HfZrAsI2 (P3m1) | optB86b-vdW | cell volume per atom: 27.4 Å3/atom
Ba$_2$Pt$_2$I (#194) | DFT-LDA | cell volume per atom: 31.3 Å3/atom
Tl$_2$Bi$_2$TeSe$_3$ (#160) | DFT (r2SCAN) | cell volume per atom: 31.5 Å3/atom
YHBr (#166) | r²SCAN+rVV10 | cell volume per atom: 20.1 Å3/atom
K$_4$BeSb$_2$ (#166) | r²SCAN+rVV10 | cell volume per atom: 39.7 Å3/atom
Na$_8$Ir(HF$_2$)F$_{10}$ (#12) | DFT (r2SCAN) | cell volume per atom: 12.9 Å3/atom
cotunnite (PbCl2) (Pnma), no spin | DFT (r2SCAN) | cell volume per atom: 26.7 Å3/atom; vs lab value: PbCl2 (Pnma): volume 25.91 Å³/atom (diffraction)
Th$_2$BeAl$_2$Si (#44) | DFT (r2SCAN) | cell volume per atom: 21.2 Å3/atom